In experiments on unstrained BeSe (adamantine, F-43m), the band gap is 4.3 eV (300 K).
Q: What does GLLB-SC give for B3 beryllium selenide ((110) biaxial strain, ε = -1.6%)?
A: The calculated band gap is 3.95 eV.

Q: What does rMS-RPBEl give for AlPd₃ in No. 221?
A: The density of states within about 0.2 eV of the Fermi level is 0.792 states/eV per atom and the mean Fermi velocity is 3.609 10⁵ m/s.

Q: What does HISS give for CsCuK₄O₂Se in No. 123 ([001] axis strained uniaxially by -0.75%)?
A: The calculated band gap is 3.11 eV.

Q: What does DFT-PBEsol give for Pd₁₀TaV in No. 12?
A: The lowest optical phonon at the zone centre (negative if imaginary) is 77.94 cm⁻¹.

Task: estimate the DFT-PBEsol result for ordered Ta₀.₂₅Nb₀.₇₅P in No. 8.
Answer: calculated band gap 0.00 eV

Q: What does DFT-r2SCAN give for AlNi₂ in No. 36 (P = 2.5 GPa) (remark: without LO-TO splitting)?
A: The top optical phonon is 379 cm-1.

Measurements on unstrained Ni2V (Immm) find a volume of 11.57 Å³/atom (diffraction).
Q: What does HSE12s give for MoPt2-type Ni₂V ((010) biaxial strain, ε = +0.8%)?
A: The volume is 10.9 Å³/atom.

As measured, unstrained SrRuO3 (GdFeO3-type orthorhombic perovskite, Pnma) has a saturation moment per atom of 0.32 μB (approximate).
Task: estimate the DFT-HSE06 result for SrRuO3 in I4/mcm (+1% biaxial strain in the (110) plane).
Answer: net moment 0.40 μB/atom

Experiment gives ZnSe (zinc blende, F-43m) a highest zone-centre phonon of 205 cm⁻¹ (powder, 300 K, Raman scattering).
Task: estimate the DFT-PBEsol result for zinc selenide in No. 156 (remark: without LO-TO splitting).
Answer: top optical phonon 245 cm-1

Task: estimate the PET-OMat-S (machine-learned potential) result for AsGaInN in No. 31 (remark: without LO-TO splitting).
Answer: top optical phonon 533 cm-1

Task: estimate the WC result for ordered ZrTa₀.₅Nb₂.₅Se₆ in No. 1 (remark: doubtful: it includes the strain energy of another functional's geometry).
Answer: energy of formation -0.88 eV/atom

Q: What does DFT-r2SCAN give for AgBr₄Fr₂I₂Lu in No. 139?
A: The density is 5.651 g/cm³, the mean distance to the nearest neighbour is 3.043 Å, the lattice constant a is 8.056 Å, the lattice constant c is 11.79 Å, the mean distance from Br to its 2 nearest neighbours is 2.848 Å and the mean distance from I to its 2 nearest neighbours is 2.949 Å.

Measurements on Nb (Im-3m) find a volume of 17.98 Å³/atom (diffraction).
Task: estimate the DFT-PBEsol result for niobium in No. 70.
Answer: volume 17.8 Å³/atom

Q: What does DFT-PBEsol give for ordered In₀.₇₅Al₀.₂₅Bi in No. 115?
A: The energy of formation is 0.08 eV/atom.

Task: estimate the DFT-HSE06 result for Al₂MgSrZn in No. 44.
Answer: calculated band gap 0.00 eV

Q: What does DFT-r2SCAN give for Co₅Mo₂Pt in No. 38?
A: The density is 11.64 g/cm³, the mean distance to the nearest neighbour is 2.504 Å, the lattice constant a is 4.196 Å, the lattice constant b is 5.234 Å, the lattice constant c is 8.859 Å and the mean distance from Co to its 12 nearest neighbours is 2.577 Å.

Q: What does DFT-PBEsol give for C₂NaS₂ in No. 12?
A: The lowest optical phonon at the zone centre (negative if imaginary) is 67.29 cm⁻¹.

Task: estimate the RPA@r2SCAN result for IrNbPb in No. 216.
Answer: energy of formation -0.22 eV/atom

Task: estimate the DFT-r2SCAN result for C15b Laves phase Cu₄MgSn.
Answer: density of states within about 0.2 eV of the Fermi level 0.142 states/eV per atom

Task: estimate the DFT-r2SCAN result for AuInGa2 in P4/mmm.
Answer: density 9.514 g/cm³, mean distance to the nearest neighbour 2.886 Å, lattice constant a 3.141 Å, lattice constant c 7.984 Å and mean distance from the Ga site to its 13 nearest neighbours 3.071 Å

Task: estimate the DFT-PBEsol result for ordered In₀.₈Al₀.₂As in No. 44.
Answer: lowest optical phonon at the zone centre (negative if imaginary) 44.16 cm⁻¹

Task: estimate the BEEF-vdW result for Cl₄CsKPd in No. 47.
Answer: lowest optical phonon at the zone centre (negative if imaginary) 50.15 cm⁻¹

Q: What does M06-SX give for ordered Mg₀.₈Hg₀.₂S₀.₄Se₀.₆ in No. 160 (sheared by +1.2% between the [11-20] and [0001] axes)?
A: The calculated smallest direct gap is 1.897 eV.

Task: estimate the DD-RSH-CAM result for orthorhombic potassium niobate ((001) biaxial strain, ε = -1.2%).
Answer: calculated smallest direct gap 5.511 eV